| compound | space group | system | theory | calculated VBM–CBM gap [eV] | lab value |
|---|---|---|---|---|---|
| orthorhombic ordered Ge₀.₅Si₀.₅O₂ | #65 | - | BLYP | 2.41 | - |
| orthorhombic barium titanate | - | +1.5% uniaxial strain along [001] | HSE06 | 3.62 | BaTiO3 (perovskite): band gap 3.2 eV (approximate, undoped) |
| cubic ZnIn | #221 | - | r2SCAN | 0.00 | - |
| RbNaLi2O2 | Pmn21 | +2.4% uniaxial strain along [001], other dimensions held | r2SCAN | 2.03 | - |
| trigonal GaAl₂As₃ | #156 | - | GW (G0W0@PBE) | 1.72 | - |
| In2Ga3P5 | C2 | - | PBE | 1.03 | Ga0.6In0.4P (alloy, F-43m): band gap 1.85 eV (approximate; 30-35 nm film made by In ion implantation of GaP(111) and annealing) |
| tetragonal BaPbSr₂Hf₄O₁₂ | #139 | at 15 GPa | PBE0@PBE | 5.92 | - |
| orthorhombic ordered Ca₀.₅Sr₀.₅TiO₃ | #38 | -2% biaxial strain in the (001) plane | PBE0 | 4.36 | - |
| HfZrTi2Si8 | Amm2 | - | LDA | 0.00 | - |
| cuprite cuprous oxide | - | +1.5% uniaxial strain along [111] | PBE | 0.40 | unstrained Cu2O (cuprite, Pn-3m): band gap 2.0 eV |
| monoclinic Sc₂AlN₃ | #12 | - | r²SCAN0 | 2.54 | - |
| trigonal HfWS₂Se₂ | #156 | at 0.5 GPa | optB88-vdW | 0.00 | - |
| GeSi2O6 | C2 | -1.5% uniaxial strain along [001] | HSE06@PBE | 6.50 | - |
| PF4I | P4/nmm | - | HSE06@PBE | 3.28 | - |
| ScTaO4 | P-4m2 | - | GW (G0W0@PBE) | 3.84 | - |
| tetragonal tin (Sn) | #139 | - | HSE06 | 0.00 | Sn (Fd-3m): band gap 0 eV (at an unstated temperature) |